Computed values

According to r2SCAN+rVV10, CsCu5S3 (Pmma) has a theoretical band gap E_g of 0.50 eV. As measured, it has a band gap of 1.41 eV (UV-vis diffuse reflectance).

According to HSE06, the silver gallium chloride AgGaCl4 (P-1) has a theoretical band gap E_g of 4.50 eV.

According to r²SCAN, the cesium manganese arsenide CsMn4As3 (P4/mmm) has a theoretical band gap E_g of 0.63 eV.

According to HSE06, hexagonal perovskite BaNiO3 has a theoretical band gap E_g of 3.25 eV.

According to r²SCAN, the strontium gold oxide SrAu2O2 (I41/amd) has a theoretical band gap E_g of 1.82 eV.

According to HSE06, the palladium chloride PdCl3 (P3112) has a theoretical band gap E_g of 1.42 eV.

At the HSE06 level, the cesium copper selenide CsCu3Se2 (C2/c) shows a theoretical band gap E_g of 3.17 eV.

At the PBE level, the lithium bismuth sulfide LiBiS2 (Fd-3m) shows a theoretical band gap E_g of 1.88 eV.

At the HSE06 level, CsBr2F (P4/mmm) shows a theoretical band gap E_g of 3.07 eV.

At the r2SCAN+rVV10 level, the calcium tin iodide Ca3SnI8 (R-3m) shows a theoretical band gap E_g of 2.32 eV.

At the r²SCAN level, the rubidium lanthanum gold oxide Rb3La2AuO4 (R-3m) shows a theoretical band gap E_g of 1.22 eV.

At the evGW0 level, BaSrPI (R3m) shows a theoretical band gap E_g of 2.82 eV.

At the r2SCAN+rVV10 level, the cesium scandium chloride Cs3Sc2Cl9 (R3m) shows a theoretical band gap E_g of 4.18 eV.

At the r²SCAN level, the barium gold arsenide Ba2AuAs (Pmn21) shows a theoretical band gap E_g of 0.75 eV.

At the r²SCAN level, the strontium ruthenium silicide Sr2RuSi (P4/nmm) shows a theoretical band gap E_g of 0.00 eV.

According to HSE06, KNaO (P-43m) has a theoretical band gap E_g of 3.35 eV.

At the HSE06 level, the potassium mercury arsenide KHgAs (P63/mmc) shows a theoretical band gap E_g of 0.00 eV. When it is measured, the band gap is 0.14 eV (single crystal, thermal activation fit of resistivity).

At the PBE level, pyrite-type OsS2 (Pa-3) shows a theoretical band gap E_g of 0.00 eV. In the lab, OsS2 (Pa-3) shows an optical gap of 2.0 eV (pyrite, polycrystal).

At the HSE06 level, the thallium copper zirconium telluride TlCuZrTe3 (Cmcm) shows a theoretical band gap E_g of 0.27 eV.

According to HSE06, AgGaSiTe4 (I-4) has a theoretical band gap E_g of 0.87 eV.

At the DD-r2SCANH with spin-orbit coupling level, KBrF4 (I4/mcm) shows a theoretical band gap E_g of 7.93 eV.

At the r²SCAN level, Eu2SF2 (P-3m1) shows a theoretical band gap E_g of 0.45 eV.

At the DD-RSH-CAM with spin-orbit coupling level, Cs2NaBiBr6 (Fm-3m) shows a theoretical band gap E_g of 4.39 eV.

At the HSE06+D3 level, Fe2O3 (C2/c) shows a theoretical band gap E_g of 3.28 eV. Measurements on Fe2O3 (α, corundum type, R-3c) find a band gap of 2.1 eV.

At the r²SCAN level, the chromium rhenium carbide Cr3Re2C3 (P-6m2) shows a theoretical band gap E_g of 0.00 eV.

According to r2SCAN+U, the cesium silver chromium oxide Cs2Ag2Cr3O11 (P1) has a theoretical band gap E_g of 1.55 eV.

According to HSE06, Cs5AuSn4 (P21) has a theoretical band gap E_g of 0.99 eV.

At the r²SCAN level, the rubidium arsenide Rb2As3 (Fmmm) shows a theoretical band gap E_g of 0.65 eV.

According to GW (G₀W₀@HSE06), Rb2O2 (Immm) (start: HSE06) has a theoretical band gap E_g of 5.04 eV.

According to r2SCANh, KCuZr(CN2)3 (P63) has a theoretical band gap E_g of 2.48 eV.

At the HSE06 level, the rubidium telluride Rb2Te (P63/mmc) shows a theoretical band gap E_g of 2.18 eV. Experimentally, Rb2Te (phase not stated) has a band gap of 3.3 eV.

At the an optimally tuned hybrid with spin-orbit coupling level, Ca2Mo3O8 (R3m) shows a theoretical band gap E_g of 2.21 eV.